Simulation summary

B3PW91 predicts that As1 B5 P2 Sb2 (C2, no. 5) has a calculated widest gap near the Fermi level of 2.155 eV and a calculated gap between filled and empty levels of 2.155 eV.

hybrid DFT (HSE06) predicts that a Pb-for-Sn substitution (Pb(Sn)) in Ge1 Hf2 O8 Sn1 (Cmm2, no. 35) (1/4 substitution) has a calculated widest gap near the Fermi level of 3.794 eV and a calculated gap between filled and empty levels of 3.794 eV.

hybrid DFT (HSE06) gives Ge substituting for O in anatase TiO2 (I41/amd) (1 in 20) a calculated widest gap near the Fermi level of 2.217 eV and a calculated gap between filled and empty levels of 1.235 eV. When undoped TiO2 (anatase, I41/amd) is measured, the band gap is 3.2 eV.

SCAN0 gives Ag4 Cd1 Ge2 S7 (Cc, no. 9) a calculated widest gap near the Fermi level of 2.703 eV and a calculated gap between filled and empty levels of 2.703 eV.

vdW-DF2 predicts that Ag1 B1 Ge1 O4 (I4̄, no. 82) has a calculated widest gap near the Fermi level of 1.801 eV and a calculated gap between filled and empty levels of 1.801 eV.

DD-RSH-CAM gives alpha-aluminum trifluoride (R3̄c, no. 167) a calculated widest gap near the Fermi level of 15.30 eV and a calculated gap between filled and empty levels of 15.30 eV. Experimentally, AlF3 (R-3c) has a band gap of 11.0 eV (approximate value).

DFT (PBEsol) predicts that a neutral F interstitial in SrCaGa4O8 (Imm2) (28-atom cell) has a calculated widest gap near the Fermi level of 2.826 eV and a calculated gap between filled and empty levels of 0.067 eV.

r²SCAN+D3(BJ)-ATM gives MgBeSe2 (Cm) a calculated widest gap near the Fermi level of 3.312 eV and a calculated gap between filled and empty levels of 3.312 eV.

r²SCAN+D3(BJ) gives an Al-for-Ge substitution (Al(Ge)) in Ge2 N4 Si1 (I4̄2d, no. 122) (doped with 25% aluminum) a calculated widest gap near the Fermi level of 2.933 eV and a calculated gap between filled and empty levels of 0.000 eV.

hybrid DFT (HSE06) predicts that a neutral native As interstitial (Asᵢ) in Al3 As4 In2 P1 (P1, no. 1) (supercell of 30 atoms) (remark: doubtful: the run may have ended in a false, metastable or unconverged electronic or spin state) has a calculated widest gap near the Fermi level of 0.759 eV, a calculated gap between filled and empty levels of 0.000 eV, a net spin moment of the cell of 0.000 μB and a largest spin moment on one atom of 0.000 μB.

DFT (LDA) predicts that S1 Te3 W2 (Pmn2₁, no. 31) has a calculated widest gap near the Fermi level of 0.654 eV and a calculated gap between filled and empty levels of 0.654 eV.

RS-DDH gives As substituting for Bi (site 1 of 2) in Sr2Bi2O7 (Imma) (1 in 8) a calculated widest gap near the Fermi level of 2.084 eV and a calculated gap between filled and empty levels of 2.084 eV.

hybrid DFT (HSE06) gives Hg substituting for Al in AlNbO4 (I41md) (1 in 6) a calculated widest gap near the Fermi level of 2.845 eV.

r²SCAN+D4+SOC predicts that Cd5 Mg1 Se1 Te5 (Pm, no. 6) has a calculated widest gap near the Fermi level of 0.966 eV and a calculated gap between filled and empty levels of 0.966 eV.

DFT (r2SCAN) predicts that a Cd-for-Tl substitution (Cd(Tl)) in In5 S6 Tl1 (P2₁/m, no. 11) (1/4 substitution) has a calculated widest gap near the Fermi level of 1.368 eV and a calculated gap between filled and empty levels of 0.000 eV.

hybrid DFT (HSE06) gives the neutral Te vacancy (V(Te)) (site 7 of 7) in Ge1 Sb3 Sc1 Te7 (P3m1, no. 156) (supercell of 36 atoms) a calculated widest gap near the Fermi level of 0.273 eV and a calculated gap between filled and empty levels of 0.000 eV.

hybrid DFT (HSE06) predicts that the neutral As vacancy (V(As)) (site 3 of 3) in Al6 As5 P1 (C222, no. 21) (supercell of 48 atoms) has a calculated widest gap near the Fermi level of 0.754 eV, a calculated gap between filled and empty levels of 0.599 eV, a net spin moment of the cell of 1 μB and a largest spin moment on one atom of 0.065 μB.

r²SCAN+rVV10 gives a Sb-for-Zn substitution (Sb(Zn)) in O6 Sr2 Te1 Zn1 (C2/m, no. 12) (1/4 substitution) a calculated widest gap near the Fermi level of 1.010 eV and a calculated gap between filled and empty levels of 0.000 eV. Measurements on undoped O6 Sr2 Te1 Zn1 (C2/m) find a band gap of 4.14 eV (powder, 298 K, diffuse reflectance).

hybrid DFT (HSE06) predicts that a Cu-for-Zn substitution (Cu(Zn)) in chalcopyrite zinc tin diarsenide (I4̄2d, no. 122) (1/8 substitution) has a calculated widest gap near the Fermi level of 0.556 eV and a calculated gap between filled and empty levels of 0.000 eV. Experiment gives undoped ZnSnAs2 (chalcopyrite, I-42d) a band gap of 0.73 eV (at Γ).

HISS gives a Bi-for-S substitution (Bi(S)) in Cu1 In1 Mg2 S4 (I4̄2m, no. 121) (1/16 substitution) a calculated widest gap near the Fermi level of 0.904 eV, a calculated gap between filled and empty levels of 0.000 eV, a net spin moment of the cell of 1 μB and a largest spin moment on one atom of 0.276 μB.

PBEsol+D3 gives a neutral F interstitial in NaGaGeO4 (I-4) (35-atom cell) (remark: doubtful) a calculated widest gap near the Fermi level of 2.450 eV.

DSH predicts that cesium manganese trichloride (Pm3̄m, no. 221) has a calculated widest gap near the Fermi level of 6.906 eV, a calculated gap between filled and empty levels of 6.906 eV and a largest spin moment on one atom of 4.704 μB.

hybrid DFT (HSE06) predicts that Cd3 Se3 Te1 Zn1 (Pm, no. 6) has a calculated widest gap near the Fermi level of 1.542 eV and a calculated gap between filled and empty levels of 1.542 eV.

hybrid DFT (HSE06) predicts that a Ga-for-Zn substitution (Ga(Zn)) (site 2 of 2) in Be1 O4 Zn3 (Pmn2₁, no. 31) (1/12 substitution) has a calculated widest gap near the Fermi level of 3.122 eV and a calculated gap between filled and empty levels of 0.000 eV.